Simulation summary

PBEsol+D3(BJ) run on tetragonal B2PAs in P-4m2, tetragonal finished: bulk modulus B = 162 GPa
r2SCAN run on β-titanium finished: bulk modulus B = 102 GPa; vs lab value: bulk modulus 89.6 GPa (β, adiabatic, just above the transformation temperature to the β-phase)
PBE run on B2 AgMg finished: bulk modulus B = 64 GPa; vs lab value: bulk modulus 66.2 GPa (single crystal, 250 K, adiabatic)
PET-OMAD-S (machine-learned potential) run on monoclinic LiAsSe2 in C2/m, monoclinic finished: bulk modulus B = 28 GPa
SevenNet-0 (machine-learned potential) run on Tl2SnGeCl6 in Pm finished: bulk modulus B = 10 GPa
PBEsol run on KTlCl2 in P-3m1 finished: bulk modulus B = 20 GPa
r2SCAN run on 2H-calcium digermanide finished: bulk modulus B = 56 GPa
PET-OMAD-S (machine-learned potential) run on tetragonal TiTaC2 in P4/mmm, tetragonal finished: bulk modulus B = 271 GPa
MACE-MPA-0 (machine-learned potential) run on orthorhombic TiCoPtAl in Pmmm, orthorhombic finished: bulk modulus B = 186 GPa
MACE-MPA-0 (machine-learned potential) run on tetragonal PbTi2SnO6 in P4mm, tetragonal (remark: doubtful: it relaxed to a cell whose proportions differ from the given one's by over 8%) finished: bulk modulus B = 68 GPa
MACE-MPA-0+D3(BJ) (machine-learned potential) run on rhombohedral PbBi2ZrO6 in R3, rhombohedral finished: bulk modulus B = 75 GPa
SevenNet-l3i5 (machine-learned potential) run on monoclinic NbVW2 in Cm, monoclinic finished: bulk modulus B = 248 GPa
PET-OMAD-S (machine-learned potential) run on monoclinic WMo3N4 in C2/m, monoclinic finished: bulk modulus B = 348 GPa
PBEsol run on hexagonal HfSiC2 in P63mc, hexagonal finished: bulk modulus B = 172 GPa
PBEsol run on orthorhombic HfSn2SiO8 in Cmmm, orthorhombic finished: bulk modulus B = 219 GPa
LDA run on cubic Mg3CuO4 in Pm-3m, cubic finished: bulk modulus B = 181 GPa